Crystal  Space group  System  Functional  Remark  Result  measured
Sr2Cs3Cl7  I4/mmm, tetragonal  -  DD-r²SCANH with spin-orbit coupling  -  calculated band gap 8.42 eV  -
HgSiO3  Pnma  -  r2SCAN  -  formation enthalpy -1.93 eV atom⁻¹  -
SnNa2Cl4  Imma, orthorhombic  -  r2SCAN  -  shear modulus 5 GPa; Young's modulus 14 GPa  -
O2-type lithium cobalt dioxide  -  -  r²SCAN+rVV10  -  volume per atom 7.9 Å³ per atom  LiCoO2 (R-3m): volume 8.06 Å³/atom (diffraction)
BeO  Cmc21  -  r2SCAN  -  shear modulus 160 GPa; Young's modulus 387 GPa  BeO (P63mc): shear modulus 168 GPa (isotropic average of measured elastic constants), Young's modulus 400 GPa (fiber)
NaLaYb2O4  I4/mmm  -  r²SCAN+rVV10  -  formation enthalpy -3.05 eV atom⁻¹  -
ZnKSb2  P4/nmm, tetragonal  -  PBE  -  calculated density 4.56 g/cm3; energy above the lowest-energy combination of other phases 59 meV per atom; energy of cohesion 2.09 eV atom⁻¹; DOS at the Fermi level 0.34 per eV per atom  -
NbPdS2  Pmna, orthorhombic  -  r²SCAN+rVV10  -  volume per atom 18.9 Å³ per atom  -
TlAsO3  R-3, rhombohedral  -  r2SCAN  -  formation enthalpy -1.22 eV atom⁻¹  -
WFeCl6  Cm, monoclinic  -  r²SCAN+U+rVV10  -  formation enthalpy -1.03 eV atom⁻¹  -
Ag5H2F12  P2_1/c, monoclinic  -  r2SCAN  the magnetic order is undecided  maximum magnetic moment on an individual atom 0.53 Bohr magnetons; magnetisation μ0M 0.05 T  -
CsSrF3  Pm-3m  -  r²SCAN0  -  formation enthalpy -3.73 eV atom⁻¹  -
nickel trialuminide  Fm-3m, cubic  -  r2SCAN  -  magnetic moment 0.00 μB/atom  -
CdLa2O2Se2  P4_2/nmc, tetragonal  -  HSE06  -  calculated band gap 3.03 eV  band gap 3.3 eV (tetragonal, approximate)
orthorhombic vanadium(III) orthophosphate  Cmcm, orthorhombic  -  r²SCAN+U+rVV10  -  calculated density 3.81 g/cm3  -
tetragonal BaTiO3  P4mm  -  HSE06  -  calculated band gap 3.32 eV  band gap 3.3 eV (tetragonal)
Co9H  C2/m, monoclinic  -  r2SCAN  -  maximum magnetic moment on an individual atom 1.95 Bohr magnetons; magnetisation μ0M 1.89 T; modulus of the electron spin polarization P(EF) 67 %; energy advantage of parallel spin alignment over the best alternative arrangement 80 meV per magnetic atom  -
Pt2Ta  I4/mmm, tetragonal  -  r2SCAN  -  volume per atom 16.1 Å³ per atom  Pt2Ta (Cmcm): volume 15.90 Å³/atom (diffraction)
1212-type Cu2YSr2TlO7  -  -  r2SCAN  -  maximum magnetic moment on an individual atom 0.49 Bohr magnetons; magnetisation μ0M 0.00 T; energy advantage of parallel spin alignment over the best alternative arrangement -60 meV per magnetic atom  -
strontium aluminum tantalate  R-3, rhombohedral  -  PBE  -  formation enthalpy -3.06 eV atom⁻¹  -
aluminum rubidium sulfate  P-3, trigonal  -  HSE06  -  calculated band gap 8.13 eV  -
AlCo4Mn3C  Pmmm, orthorhombic  -  r2SCAN  -  calculated density 7.22 g/cm3; energy of cohesion 4.56 eV atom⁻¹; DOS at the Fermi level 0.59 per eV per atom  -
NaKB2S4  P-1, triclinic  -  r2SCAN  -  calculated density 2.12 g/cm3; energy above the lowest-energy combination of other phases 74 meV per atom; energy of cohesion 4.16 eV atom⁻¹  -
Ni6Mg4SiP  R-3m, rhombohedral  -  r2SCAN  -  magnetic moment 0.00 μB/atom  -
gallium orthovanadate  Cmcm, orthorhombic  -  r2SCAN  -  calculated density 4.46 g/cm3; energy above the lowest-energy combination of other phases -23 meV per atom; energy of cohesion 5.48 eV atom⁻¹  -
ScAgCs2Cl6  Fm-3m, cubic  -  PBE  -  calculated band gap 3.30 eV  -
Ir2RhCo  P4/mmm, tetragonal  -  r2SCAN  -  magnetic moment 0.52 μB/atom  -
sodium tetrathiosilicate  P4_2/nmc, tetragonal  -  PBE  -  calculated density 2.05 g/cm3; energy above the lowest-energy combination of other phases -39 meV per atom; energy of cohesion 3.43 eV atom⁻¹  -
V16Ta5Zr3  P-43m, cubic  ISPIN = 1  r2SCAN  -  K0 178 GPa  -
W3VC4  R3m, rhombohedral  -  r2SCAN  -  formation enthalpy -0.23 eV atom⁻¹  -
HgMg2F6  R3, rhombohedral  -  HSE06  -  volume per atom 14.1 Å³ per atom  -
MnBaAsP  Imm2, orthorhombic  -  r2SCAN  -  formation enthalpy -1.00 eV atom⁻¹  -